Calculated properties

DFT-PBEsol gives a free-standing 2D crystal of ordered ZnSe$_{0.5}$Te$_{0.5}$ (using the Sn$_{2}$SeTe cell parameters) (remark: doubtful: a control may not isolate what it is meant to, or may not be quite as described) a calculated energy band gap of 1.48 eV.
PET-OMat-S (machine-learned potential) predicts that TiO$_{2}$ (titanium(IV) oxide) (space group Pnma, No. 62) (biaxially strained by +3% in the (001) plane) has an energy difference ΔE with respect to the unstrained lattice of 5.501 meV per atom and a mean in-plane stress σ$_{∥}$ (positive = tensile) of 2.087 GPa.
DFT (LDA) gives MgLi (space group P4/mmm, No. 123) a volume of 19.0 Å^3/atom.
DFT (LDA) predicts that Bi$_{2}$O$_{2}$Se (bismuth oxyselenide) (space group I4/mmm, No. 139) (biaxially strained by +1.2% in the (110) plane) has a calculated energy band gap of 0.38 eV.
SevenNet-l3i5 (machine-learned potential) gives CuAl$_{2}$ (space group I4/mmm, No. 139) a volume of 14.5 Å^3/atom. Experiment gives CuAl2 (I4/mcm) a volume of 14.96 Å³/atom (diffraction).
DFT-PBE gives Mn2HgSn (space group Pmmm) a volume of 18.0 Å^3/atom.
revPBE gives ordered KTa$_{0.5}$Nb$_{0.5}$O$_{3}$ (space group P4mm, No. 99) (biaxially strained by -2% in the (001) plane) (remark: doubtful) an average electron effective mass of 0.43 m₀.
PET-OMat-S (machine-learned potential) gives CoCrLi$_{2}$P$_{2}$ (space group P$\bar{4}$m2, No. 115) a lowest zone-center optical phonon frequency (negative if imaginary) of 192.4 cm-1.
DFT-PBEsol predicts that Ti$_{2}$CO$_{2}$ (space group I$\bar{4}$m2, No. 119) (at 3 gigapascals) has a calculated energy band gap of 0.73 eV.
DFT-PBEsol gives Sb2GaP2As (space group P3m1) (on the lattice of In2GaP2As) a density of states within about 0.2 eV of the Fermi energy of 0.484 states/eV per atom.
DFT-PBE gives Ti$_{2}$ZnMnO$_{6}$ (space group R3, No. 146) (sheared by +0.75% between the [1$\bar{1}$00] and [11$\bar{2}$0] axes) a largest local magnetic moment (spin contribution) of 4.230 Bohr magnetons, an energy difference ΔE with respect to the unstrained lattice of 0.132 meV per atom and a tangential stress of 0.554 GPa.
MACE-MPA-0 (machine-learned potential) gives Eu2AgCuAs2 (space group P-6m2) an arithmetic mean of the Voigt and Reuss shear moduli of 28.90 GPa, a Young's modulus E in the Hill approximation of 73.90 GPa, an elastic tensor component C$_{11}$ of 115.2 GPa, an elastic tensor component C$_{12}$ of 49.63 GPa, an elastic tensor component C$_{13}$ of 33.51 GPa and an elastic tensor component C$_{33}$ of 64.47 GPa.
PBE+U gives Gd3WO6Br3 (space group P63/m) a magnetic moment of 1.62 μB/atom.
DFT-PBE predicts that AgW$_{3}$ (space group P2/m, No. 10) (biaxially strained by +1% in the (001) plane) has a volume of 16.6 Å^3/atom.
DFT (r2SCAN) predicts that FeRuBi$_{2}$O$_{6}$ (space group P4/mmm, No. 123) has a magnetic moment of 0.62 μB/atom.
DFT (r2SCAN) gives ordered Mg$_{0.5}$Zn$_{0.5}$O (space group Pmc2$_{1}$, No. 26) (uniaxially strained by +1.6% along [100]) a calculated E$_{g}$^dir of 2.660 eV. In experiments on Mg0.5Zn0.5O (alloy, P63mc), the band gap is 4.5 eV (film).
PET-MAD-S 1.6 (machine-learned potential) gives PbGeSi$_{4}$ (space group P3m1, No. 156) a bulk modulus B of 66 GPa.
PET-OMAD-S (machine-learned potential) gives InBN$_{2}$ (space group P$\bar{6}$m2, No. 187) an elastic tensor component C$_{11}$ of -1446 GPa, an elastic tensor component C$_{12}$ of 1919 GPa, an elastic tensor component C$_{13}$ of 112.5 GPa, an elastic tensor component C$_{33}$ of 191.8 GPa and an elastic tensor component C$_{44}$ of 87.25 GPa.
DFT-PBEsol predicts that fluorite-type yttrium(II) hydride has an elastic tensor component C$_{44}$ of 70.71 GPa, a polycrystalline Poisson's ratio ν (Hill average) of 0.249, a polycrystalline P-wave velocity of 5.971 km s⁻¹, a transverse wave speed c$_{T}$ in a polycrystalline solid of 3.450 km s⁻¹ and a Debye temperature from elastic constants of 506.6 K. When it is measured, the Debye temperature is 537 K.
MEAM (force field) gives Fe2Co3Ni3 (space group P-4m2) a volume of 11.3 Å^3/atom.
DFT-PBEsol gives hexagonal gallium mononitride (biaxially strained by +3% in the (0001) plane) a calculated energy band gap of 1.53 eV. In experiments on unstrained GaN (P63mc), the band gap is 3.4 eV (bulk).
DFT (LDA) gives NiO (nickelous oxide) (space group R$\bar{3}$m, No. 166) a volume of 8.4 Å^3/atom. As measured, NiO (Fm-3m) has a volume of 9.12 Å³/atom (diffraction).
optB88-vdW predicts that WMoSe4 (space group P-6m2) has a formation energy from the elements of -0.60 eV per atom.
DFT-PBEsol gives GaAl2N3 (space group P3m1) (-1% biaxial strain in the (11-20) plane) an energy difference ΔE with respect to the unstrained lattice of 3.040 meV per atom and a mean in-plane stress σ$_{∥}$ (positive = tensile) of -4.453 GPa.
DFT (r2SCAN) predicts that Li2Ni3TaO8 (space group R-3m) has a calculated k-mesh bandgap (can be wider than the actual bandgap, values under 0.1 eV given as 0) of 0.00 eV.
DFT-PBEsol gives Ni$_{4}$CoSi$_{10}$ (space group R$\bar{3}$m, No. 166) a cell parameter a of 3.795 angstrom, a c-axis length of 46.45 angstrom, a calculated density of 4.941 g/cm³ and a mean nearest-neighbour distance of 2.305 angstrom.
r2SCAN+rVV10 predicts that ordered AlSe$_{0.75}$S$_{0.25}$ (space group P3m1, No. 156) (-1.5% biaxial strain in (0001), no Poisson relaxation) has a calculated energy band gap of 1.54 eV.
PBE+D3(BJ) gives ordered In$_{0.5}$Ga$_{0.5}$S (space group P$\bar{6}$m2, No. 187) (uniaxially strained by +3% along [0001]) a calculated energy band gap of 1.23 eV.
DFT-PBE predicts that TiSnBa$_{2}$O$_{6}$ (space group Fm$\bar{3}$m, No. 225) has a volume of 13.7 Å^3/atom.
GFN1-xTB (tight binding) predicts that Ga$_{6}$PAs$_{5}$ (space group P3m1, No. 156) (biaxially strained by -1.2% in the (10$\bar{1}$0) plane) has a volume of 23.4 Å^3/atom.
SevenNet-l3i5 (machine-learned potential) predicts that KNaTaNbO6 (space group Pmmm) has a lowest zone-center optical phonon frequency (negative if imaginary) of -154.4 cm-1.
DFT-PBEsol gives PtNi (space group Pm$\bar{3}$m, No. 221) (remark: doubtful: it includes the strain energy of another functional's geometry) a formation energy from the elements of 0.01 eV per atom. Experiment gives PtNi (P4/mmm) a formation enthalpy of -19 kJ/mol (298 K, calorimetry).